DFT results

r2SCAN meta-GGA run on hexagonal ScMoC2 in P63/mmc finished: atomic volume = 11.1 A^3/atom
r2SCAN meta-GGA run on monoclinic Pb6ZrO8(41-1) slab in P21/c finished: γ_surf = 0.55 J/m^2
r2SCAN+rVV10 run on cinnabar-type mercury(II) selenide in P3221 finished: modulus of rigidity = 14 GPa, Young's modulus of elasticity = 36 GPa; vs observed: HgSe (F-43m): shear modulus = 14.8 GPa (isotropic average of measured elastic constants)
r2SCAN meta-GGA run on tetragonal CsZr4O4(AsO4)3(100) slab in P-42m (remark: may be polar) finished: γ_surf = 0.59 J/m^2
r2SCAN's bands fitted to HSE06's (with spin-orbit coupling) run on monoclinic Ag2ZnO2 in P21/c finished: HSE06+SOC band gap of the bands used = 1.48 eV
vdW-DF-cx run on rhombohedral W3N2 in R-3m finished: atomic volume = 11.2 A^3/atom
r2SCAN meta-GGA run on ZnSc8Ti9N18 in R-3m, (0001) surface finished: γ_surf = 0.93 J/m^2
HSE06 hybrid DFT run on tetragonal MgBeSe2 in I-42d, temperature: 300 finished: component of the lattice thermal conductivity tensor along c at 300 K (DFT-HSE06, BTE) = 17.34 W/m-K
r2SCAN, with independent particles run on orthorhombic W2IrB2 in Immm finished: film k at 193 nm = 2.26, film n at 193 nm = 2.11, absorber thickness for OD = 3 at λ = 193 nm = 46 nm
AMSET without the carriers' screening of phonons (r2SCAN's bands fitted to HSE06's, with spin-orbit coupling) run on tetragonal Ba4PtBi2 in I-42d, temperature: 600, bands: hse06, carriers: electrons, doping: 19 finished: μn at 600 K from AMSET = 13 cm²/(V s), AMSET electron mobility along the second-best axis at 600 K = 2 cm²/(V s), polar optical phonon (POP) fraction of intrinsic electron scattering at 600 K = 94 %, Fröhlich scattering rate for electrons in the pristine material at 600 K = 262.4 per ps, electron mobility at n = 10¹⁹ cm⁻³ and 600 K (AMSET) = 13 cm²/(V s), σ (AMSET, ne = 10¹⁹ cm⁻³, T = 600 K) = 23 S/cm
r2SCAN meta-GGA run on hexagonal La4InO3(10-12) slab in P63/mmc finished: γ_surf = 0.81 J/m^2
r2SCAN, from the Fermi surface run on orthorhombic La5Rh3 in Pnma finished: average Drude plasma frequency = 1.73 eV
r2SCAN meta-GGA run on tetragonal Na2PdH2 in I4/mmm finished: net magnetization = 0.00 μ_B/atom
DFT (PBEsol) run on orthorhombic NbMoSi in Fmmm finished: net magnetization = 0.00 μ_B/atom
r2SCAN meta-GGA run on CaGeSi4 in P-3m1 finished: formation energy = -0.21 eV per atom
Boltzmann equation in r2SCAN, with Ir's mass set to 103 run on cubic ThIrSb in F-43m, temperature: 300, mass of: Ir, mass: 103.0 finished: relative coherence contribution to the lattice thermal conductivity at 300 K (BTE, r2SCAN, one element's mass changed) = 7.33 %, r2SCAN BTE 4ph share of heat-carrying phonon scattering at T = 300 K with mass substitution on one element = 13.6 %, phonon mean free path at 50% cumulative lattice thermal conductivity at 300 K (BTE, r2SCAN, one element's mass changed) = 8.4 nm, lattice thermal conductivity along the a axis at 300 K from the Boltzmann transport equation in r2SCAN with the atomic mass of one element changed = 1.74 W/m-K, κL along b at 300 K (r2SCAN, phonon BTE, modified mass for one element) = 1.74 W/m-K, c-axis lattice thermal conductivity at 300 K from the Boltzmann transport equation in r2SCAN with the atomic mass of one element altered = 1.74 W/m-K